formula; space group; system; measured; method; volume [Å³ per atom]
AgZrPO₅; C2/c; -; -; MACE-MPA-0 (machine-learned potential); 14.0
SbNS₂Cl₆; Immm; at 8 GPa; SbNS2Cl6 (Immm) at ambient pressure: volume = 26.22 Å³/atom (diffraction); HSE06+D3; 20.2
Be₂Zn₅S₇; R3m; +3% biaxial strain in the (0001) plane; -; PET-MAD-S 1.6 (machine-learned potential); 18.9
Ca₂TeF₂; P3̄m1; -; -; DFT-LDA; 19.6